Computed values

| Compound | Symmetry | System | experiment | Method | Computed smallest direct gap [eV] |
|---|---|---|---|---|---|
| Mg3HgTe4 | P-43m | - | - | SCAN0 | 2.667 |
| Sn2HfGeO8 | Cmmm | - | - | DD-RSH-CAM | 4.875 |
| CdGeN2 | I-42d | - | - | LMBJ | 2.005 |
| ordered In0.5Al0.25Ga0.25P0.5Sb0.5 | Cm | biaxially strained by -1.6% in the (010) plane | - | mTASK | 1.504 |
| rhombohedral BaTiO3 | R3m | - | BaTiO3 (tetragonal, P4mm): smallest direct gap 3.05 eV (single crystal, 298 K, from k^2 extrapolation, optical absorption edge) | PBEsol+SOC | 2.466 |
| ordered Mg0.25Cd0.75Te | P-4m2 | at the lattice parameters of MgZn3Te4 | - | HSEsol | 2.288 |
| GaIn2P3 | P3m1 | biaxially strained by -0.75% in the (0001) plane | - | GGA-PBEsol | 0.567 |
| TaKAs2 | I-42d | biaxially strained by +0.8% in the (001) plane | - | r²SCAN | 0.938 |
| KH2PO3S | Cm | - | - | r2SCAN50 | 8.796 |
| Cs2TeI4 | I4/mmm | - | - | GGA-PBEsol | 1.554 |
| ZnCa2O3 | Cmc21 | - | - | GGA-PBEsol | 2.664 |
| β-GaN | - | - | band gap 3.3 eV (cubic) | HSE | 3.000 |
| AgNCO | P21/m | - | - | HSE06+D3 | 4.648 |
| MgCd5S2Te4 | P3m1 | at 6 GPa | - | GLLB-SC | 0.863 |
| h-BN | P63/mmc | +4.5% shear strain between [1-100] and [0001] | BN (hexagonal (layered), P63/mmc): smallest direct gap 6.42 eV (film, 300 K, photocurrent excitation spectroscopy) | r2SCAN+rVV10 | 5.041 |
| HfSe2 | P21/c | - | HfSe2 (1T, P-3m1): smallest direct gap 2.02 eV (reflectivity) | HSE | 1.642 |